First-principles data

crystal	space group	case	functional	remark	computed band gap [eV]	experiment
S4VZr (010) surface	Pc, #7	d_slab = 12.0 Å	HSE03	doubtful	0.35	-
Sc2Cu2Bi	P4/mbm	(101) surface, 10.0 Å film	HSE06	-	0.00	-
BiFe2LaO6	R32, #155	-	PBEsol+DMFT	-	1.68	BiFe2LaO6 (orthorhombic perovskite, Pnma): band gap 2.17 eV (ceramic, UV-Vis-NIR diffuse reflectance)
CsKTeSe	P3m1	-	SCAN	-	0.92	-
ordered PbS0.5Se0.25Te0.25 (100) surface	C2/m, #12	d_slab = 14.0 Å	LDA	-	1.19	-
Al3CoRu2 (100) surface	P4/nmm, #129	d_slab = 10.4 Å	LDA	-	0.00	-
ordered BiSeI0.5Cl0.5	Pmn21, #31	-	r²SCAN	-	1.79	-
Co2CuNbTi	Pmc21, #26	-	r²SCAN	-	0.00	-
Hf3Ti2S4Se6	Cm	-	HSE06+D3(BJ)	-	0.76	-
Co4TaW	P63mc, #186	-	HSE06	-	0.00	-
Ag3Cu	P4/mmm	(110) surface, 8.0 Å film	HSE03	-	0.00	-
In2IrMg4Pd	P-6m2, #187	-	GGA-PBEsol	-	0.00	-